DFT results

Formula	Space group	Case	Theory	Result	experiment
MgSnN$_{2}$ (magnesium tin nitride)	R$\bar{3}$m, #166	-	PET-OMat-S (machine-learned potential)	shear modulus (Hill average) 109.1 GPa; Young's modulus (Hill average) 263.1 GPa; elastic constant C11 346.1 GPa; elastic constant C12 83.12 GPa; elastic constant C13 43.19 GPa; elastic constant C33 315.2 GPa	-
AlB2-type scandium diboride	-	at p = 10 GPa	PET-OMAD-S (machine-learned potential)	shear modulus (Hill average) 205.3 GPa; Young's modulus (Hill average) 464.4 GPa; elastic constant C11 528.5 GPa; elastic constant C12 66.16 GPa; elastic constant C13 82.84 GPa; elastic constant C33 384.7 GPa	ScB2 (P6/mmm) at ambient pressure: Young's modulus = 480 GPa (experiment quoted from Levchenko et al.)
half-Heusler LiCdN	F$\bar{4}$3m, #216	-	PBEsol	shear modulus (Hill average) 29.72 GPa; Young's modulus (Hill average) 80.96 GPa; elastic constant C11 199.2 GPa; elastic constant C12 46.90 GPa; elastic constant C44 13.89 GPa; Poisson's ratio (Hill average) 0.362	-
ordered CdSe$_{0.25}$S$_{0.75}$	Cm, #8	-	PBEsol	shear modulus (Hill average) 16.43 GPa; Young's modulus (Hill average) 45.10 GPa; highest zone-centre vibration of the computed cell 288.4 cm⁻¹; energy of mixing from CdSe and CdS in the P63mc structure 5.143 meV/atom; Poisson's ratio (Hill average) 0.372; longitudinal speed of sound in a polycrystal 3.996 km/s	-
KF (potassium fluoride)	Fm$\bar{3}$m, #225	-	PBEsol	shear modulus (Hill average) 18.23 GPa; Young's modulus (Hill average) 46.36 GPa; elastic constant C11 71.61 GPa; elastic constant C12 14.94 GPa; elastic constant C44 13.47 GPa; highest zone-centre vibration of the computed cell 202.6 cm⁻¹	shear modulus = 16.4 GPa, Young's modulus = 41 GPa, C11 = 65 GPa (rocksalt), C12 = 14.9 GPa (rock salt, single crystal), C44 = 12.5 GPa (single crystal, 300 K)
CdZnS2	P-4m2	+1.2% biaxial strain in the (001) plane	PBEsol	shear modulus (Hill average) 24.14 GPa; Young's modulus (Hill average) 64.73 GPa; elastic constant C11 106.7 GPa; elastic constant C12 37.61 GPa; elastic constant C13 59.20 GPa	-
AlSb (aluminum antimonide)	-	+3% axial strain in the [110] direction	PBEsol	shear modulus (Hill average) 28.90 GPa; Young's modulus (Hill average) 72.85 GPa; energy relative to the unstrained cell 5.943 meV/atom; uniaxial stress, positive in tension 2.201 GPa; Poisson's ratio (Hill average) 0.260	unstrained AlSb (F-43m): shear modulus = 31.9 GPa; unstrained AlSb (zincblende, F-43m): Young's modulus = 79.4 GPa (isotropic polycrystal average), Poisson's ratio = 0.33
B$_{2}$NAs	P$\bar{4}$m2, #115	biaxially strained by +1% in the (001) plane	PBEsol	shear modulus (Hill average) 167.8 GPa; Young's modulus (Hill average) 390.7 GPa; elastic constant C11 413.0 GPa; elastic constant C12 47.62 GPa; elastic constant C13 101.4 GPa; elastic constant C33 423.6 GPa	-